DFT results

compound, space group, system, method, remark, result, experiment
NaSrGaF6, P312, -, PET-MAD-S 1.6 (machine-learned potential), -, volume 14.5 Å³/atom, -
Li2Nb2Se3S, P3m1, -, HSE06, -, calculated smallest direct gap 1.498 eV, -
AlNO4, P21, -, MACE-MPA-0 (machine-learned potential), without LO-TO splitting, top optical phonon 990 cm-1, -
TeP2O6F2, "P-3, No. 147", -, LDA, -, calculated smallest direct gap 3.734 eV, -
ordered Ba0.25Ca0.75Se, "P4/mmm, No. 123", -, SG4, -, static permittivity 15.4, -
Zr2Hf3SSe9, "P3m1, No. 156", -, rVV10, -, calculated band gap 0.36 eV, -
AlBP2, "P-4m2, No. 115", (001) in-plane biaxial strain of +0.5%, MS2, -, calculated band gap 1.17 eV, -
Ti3Cu4, I4/mmm, +1% biaxial strain in the (001) plane, r²SCAN, -, lattice constant a 3.146 Å; lattice constant c 19.59 Å; density 6.816 g/cm³; mean distance to the nearest neighbour 2.588 Å; shortest distance from Ti to its first shell of neighbours 2.616 Å; longest distance from Ti to its first shell of neighbours 3.146 Å, "unstrained Ti3Cu4 (I4/mmm): a = 3.12, c = 19.94 Å (diffraction)"
Ti2WIn, P4/mmm, +1% uniaxial strain along [110], MS2, -, density of states within about 0.2 eV of the Fermi level 0.605 states/eV per atom; mean Fermi velocity 3.558 10⁵ m/s, -
InCu4Lu, "F-43m, No. 216", -, r²SCAN, -, lattice constant a 7.105 Å; density 10.07 g/cm³; mean distance to the nearest neighbour 2.655 Å; shortest distance from Lu to its first shell of neighbours 2.946 Å; longest distance from Lu to its first shell of neighbours 3.077 Å, a = 7.148 Å (powder XRD)
SnCa4As, "P4/mmm, No. 123", -, PBEsol, -, bulk modulus 38 GPa, -
V4MoAl, P4/mmm, at 4 GPa, PBEsol, without LO-TO splitting, top optical phonon 361 cm-1, -
AlTi4N2S, "P-6m2, No. 187", lattice fixed to that of Ti4AlC2S, LDA, -, density of states within about 0.2 eV of the Fermi level 0.509 states/eV per atom, -
HgCdCs4Br2, "Amm2, No. 38", -, PET-MAD-S 1.6 (machine-learned potential), -, volume 51.0 Å³/atom, -
Rb2TeSOF4, "Cm, No. 8", -, LDA, doubtful: it includes the strain energy of another functional's geometry, energy of mixing from Rb2TeO2F4 and Rb2TeS2F4 in the C2/m structure 15.73 meV/atom, -
ZrGe2, P6222, -, r²SCAN, -, lowest optical phonon at the zone centre (negative if imaginary) 100.2 cm⁻¹, -
Al4Ga2PdY, "P4/mmm, No. 123", -, SCAN+rVV10, -, volume 17.8 Å³/atom, -
PdSi2, "I4/mcm, No. 140", -, HSE06, -, density of states within about 0.2 eV of the Fermi level 0.293 states/eV per atom, -
A15 SnMo3, -, -, MACE-MPA-0 (machine-learned potential), -, volume 16.6 Å³/atom, -
InPdCa2N, "P4/mmm, No. 123", -, optB86b-vdW, -, calculated band gap 0.00 eV, -
Sc2TiNbGe2, P-4m2, -, HSE06, -, lowest optical phonon at the zone centre (negative if imaginary) 129.9 cm⁻¹, -
TiZrGe2O8, "I-4, No. 82", -, rigid-ion Morse (force field), -, volume 10.7 Å³/atom, -
FeSi2, "Fm-3m, No. 225", (111) in-plane biaxial strain of +1%, LDA, -, lowest optical phonon at the zone centre (negative if imaginary) 308.2 cm⁻¹, -
InPdZrLi, "F-43m, No. 216", -, r²SCAN, -, mean electron mass 0.86 m_e, -
CdSc2Si2, "P4/mbm, No. 127", -, PBEsol, -, elastic constant C33 147.8 GPa; elastic constant C44 92.47 GPa; Poisson's ratio (Hill average) 0.226; longitudinal speed of sound in a polycrystal 6.247 km/s; transverse speed of sound in a polycrystal 3.715 km/s; elastic Debye temperature 467.8 K, -
Zn2CuAu2Hf, "C2/m, No. 12", -, r²SCAN, -, volume 16.2 Å³/atom, -
Zr5Ru3, P4/mmm, "-2.25% uniaxial strain along [110], other dimensions held", r²SCAN, -, calculated band gap 0.00 eV, -
Cu2TlCsBr3Cl, "P1, No. 1", -, PBEsol, -, volume 32.7 Å³/atom, -
SnAg4Sb, "P4/mmm, No. 123", -, HSE06, -, bulk modulus 73 GPa, -
MgS, Pmmn, -, PET-OMAD-S (machine-learned potential), -, shear modulus (Hill average) 13.70 GPa; Young's modulus (Hill average) 36.89 GPa; Poisson's ratio (Hill average) 0.346; longitudinal speed of sound in a polycrystal 5.500 km/s; transverse speed of sound in a polycrystal 2.667 km/s; elastic Debye temperature 308.1 K, -
Ga2Cu3, "C2/m, No. 12", -, PET-OMAD-S (machine-learned potential), -, shear modulus (Hill average) 26.61 GPa; Young's modulus (Hill average) 74.09 GPa; Poisson's ratio (Hill average) 0.392; longitudinal speed of sound in a polycrystal 4.166 km/s; transverse speed of sound in a polycrystal 1.755 km/s; elastic Debye temperature 253.3 K, -
InCdTi10, "C2/m, No. 12", -1% strain applied along the [100] axis, PET-OMAD-S (machine-learned potential), doubtful: it relaxed to a cell whose proportions differ from the given one's by over 8%, "energy relative to the unstrained cell 0.125 meV/atom; uniaxial stress, positive in tension -0.309 GPa", -